{"compound": "Ag2CdP2S6", "space_group": "C2/c", "system": "2D sheet, 1-layer-thick film", "method": "HSE06+D3", "IP [eV]": 6.75}
{"compound": "Y2NBi", "space_group": "P4/nmm", "system": "(100) surface, 4.5 Å film", "method": "DFT-r2SCAN", "IP [eV]": 3.73}
{"compound": "BaLaFeO4", "space_group": "I4mm", "system": "(100)-oriented surface, 3.8 Å thick", "method": "DFT-HSE06", "IP [eV]": 5.33}
{"compound": "BaBi2O6", "space_group": "P-31m", "system": "(11-20)-oriented surface, 5.6 Å thick", "method": "DFT-HSE06", "IP [eV]": 8.27}
{"compound": "Rb2KOCl", "space_group": "Cmcm", "system": "(110)-oriented surface, 3.9 Å thick", "method": "HSE12s", "IP [eV]": 2.73}
{"compound": "PbSnSe2", "space_group": "P4/nmm", "system": "(101)-oriented surface, 8.0 Å thick", "method": "DFT-HSE06", "IP [eV]": 4.63}
{"compound": "Al2PN", "space_group": "Cm", "system": "(010)-oriented surface, 15.6 Å thick", "method": "HSE06@PBE", "IP [eV]": 6.01}
{"compound": "silver(I) selenate (Ag2SeO4)", "space_group": "Fddd", "system": "(001)-oriented surface, 12.5 Å thick", "method": "DFT-HSE06", "IP [eV]": 7.45}
{"compound": "disodium peroxide (NaO)", "space_group": "Immm", "system": "(010)-oriented surface, 12.1 Å thick", "method": "DFT-PBEsol", "IP [eV]": 3.73}
{"compound": "Ga5AlN3Sb3", "space_group": "Cm", "system": "(010) surface, 5.6 Å film", "method": "DFT-r2SCAN", "IP [eV]": 5.16}
{"compound": "In2AlAs3", "space_group": "C2", "system": "(100)-oriented surface, 12.6 Å thick", "method": "DFT-PBEsol", "IP [eV]": 5.05}
{"compound": "BiSb5SeTe8", "space_group": "Cm", "system": "2D sheet, 1-layer-thick film", "method": "r2SCAN+rVV10", "remark": "doubtful", "IP [eV]": 5.09}
{"compound": "RbScO2", "system": "(110)-cut slab, ca. 10 Å thick, in the ordered crystal's own setting, outermost Rb sites occupied by K", "method": "HISS", "IP [eV]": 5.90}
{"compound": "InSbSe3", "space_group": "P3m1", "system": "2D sheet, 3-layer", "method": "vdW-DF-cx", "remark": "doubtful", "IP [eV]": 4.72}
{"compound": "zinc aluminum selenide (ZnAl2Se4)", "space_group": "I-42m", "system": "(101)-oriented surface, 14.6 Å thick", "method": "DFT-HSE06", "IP [eV]": 6.68}
{"compound": "cobalt phosphoselenide (CoPSe)", "space_group": "P21/c", "system": "(100)-oriented surface, 16.6 Å thick", "method": "BEEF-vdW", "IP [eV]": 5.18}
{"compound": "magnesium orthogermanate (Mg2GeO4)", "space_group": "Pbam", "system": "(010)-oriented surface, 9.0 Å thick", "method": "LAK", "IP [eV]": 6.84}
{"compound": "InGa3Se3S", "space_group": "Pm", "system": "2D sheet, 1-layer-thick film", "method": "r2SCAN+D4", "remark": "doubtful", "IP [eV]": 6.21}
{"compound": "Cs2CrF6", "space_group": "Fm-3m", "system": "(110)-oriented surface, 12.6 Å thick", "method": "DFT-HSE06", "IP [eV]": 8.47}
{"compound": "BaAlSiF", "space_group": "P4/nmm", "system": "(101)-oriented surface, 11.5 Å thick", "method": "r2SCAN+SOC", "IP [eV]": 3.82}
{"compound": "tetragonal thallium monosulfide", "space_group": "I4/mcm", "system": "(100)-oriented surface, 11.5 Å thick", "method": "r2SCAN+rVV10", "IP [eV]": 5.91}
{"compound": "Sn2GeS2Se4", "space_group": "C2/m", "system": "2D sheet, 2-layer", "method": "DFT (LDA)", "IP [eV]": 6.10}
{"compound": "Zn2AlNO2", "space_group": "Cmc21", "system": "(100) surface, 9.5 Å film", "method": "DFT-r2SCAN", "IP [eV]": 5.78}
{"compound": "SnGeTe2", "space_group": "Fdd2", "system": "(100) surface, 19.4 Å film", "method": "SCAN", "IP [eV]": 4.57}
{"compound": "RbK2NbO4", "space_group": "I-42m", "system": "(100)-oriented surface, 8.9 Å thick", "method": "DFT-PBEsol", "IP [eV]": 5.14}
{"compound": "Cd2ZnWO6", "space_group": "P21/c", "system": "(010)-oriented surface, 8.2 Å thick", "method": "DFT-r2SCAN", "IP [eV]": 6.40}
{"compound": "CsYSnCl6", "space_group": "P312", "system": "(11-20)-oriented surface, 3.6 Å thick", "method": "DFT (LDA)", "IP [eV]": 6.67}
{"compound": "gamma′-gallium monoselenide", "system": "2D sheet, 2-layer", "method": "PBEsol+D3(BJ)", "IP [eV]": 5.34, "measured": "GaSe (P-6m2): ionisation energy 5.4 eV (ultraviolet photoemission in ultrahigh vacuum)"}
{"compound": "La3AgO6", "space_group": "P2/m", "system": "(110)-oriented surface, 6.4 Å thick", "method": "DFT-PBEsol", "IP [eV]": 5.42}
{"compound": "InGaO2", "space_group": "R-3m", "system": "(11-20) surface, 9.0 Å film", "method": "DFT-HSE06", "IP [eV]": 4.35}
{"compound": "K2CdSnS4", "space_group": "I-4", "system": "(100) surface, 10.9 Å film", "method": "DFT-HSE06", "IP [eV]": 6.38}
{"compound": "caesium bromide (CsBr)", "system": "(10-10)-cut slab, with a thickness of about 13 Å", "method": "DFT-HSE06", "IP [eV]": 5.47}